Simulation summary

trigonal ordered Mg0.5Zn0.5O [P3m1, No. 156] / MACE-MPA-0 (machine-learned potential) / volume 12 Å³ per atom
cubic ZrSiO4 [F-43m, No. 216] / rigid-ion Morse (force field) / volume 24 Å³ per atom [measured: ZrSiO4 (I41/amd): volume 10.88 Å³/atom (diffraction)]
hexagonal NbP [P-6m2, No. 187], ε_biax = -1.5% in the (0001) plane / PBEsol / volume 15 Å³ per atom
trigonal ordered Cd0.5Zn0.5O [P3m1, No. 156] / PBE / volume 14 Å³ per atom
tetragonal Y2ScAlO6 [P4/mmm, No. 123] / PBEsol / volume 11 Å³ per atom
rhombohedral TaSiC2 [R3m, No. 160] / PBEsol / volume 12 Å³ per atom
YVAl6 [Cmmm], Amm2 order with 80% unlike pairs / PET-OMAD-S (machine-learned potential) / volume 17 Å³ per atom
cubic TaSe2 [Pa-3, No. 205] / PBEsol / volume 21 Å³ per atom [measured: TaSe2 (P63/mmc): volume 21.58 Å³/atom (diffraction)]
W2Se3Te [Imm2], -1.5% biaxial strain in the (010) plane / PBE+D3(BJ) / volume 21 Å³ per atom
hexagonal GaS [P63mc, No. 186] / PBE+D3(BJ) / volume 22 Å³ per atom [measured: GaS (P63/mmc): volume 21.57 Å³/atom (diffraction)]
orthorhombic NaFeHf2O6 [Amm2, No. 38] / CHGNet 0.3.0 (machine-learned potential) (remark: not the ground state) / volume 14 Å³ per atom
orthorhombic Ti2MoWCN [Imm2, No. 44] / optB88-vdW / volume 13 Å³ per atom
tetragonal AgO [P42/mmc, No. 131] / PET-OMAD-S (machine-learned potential) / volume 14 Å³ per atom [measured: AgO (C2/c): volume 13.31 Å³/atom (diffraction)]
rhombohedral InGaAsSb [R3m, No. 160] / PBE+D3(BJ) / volume 29 Å³ per atom
L10 ZnPd [P4/mmm, No. 123] / r2SCAN / volume 14 Å³ per atom [measured: volume 14.06 Å³/atom (diffraction)]
monoclinic TiSi2O6 [C2/c, No. 15] / MACE-MPA-0 (machine-learned potential) / volume 12 Å³ per atom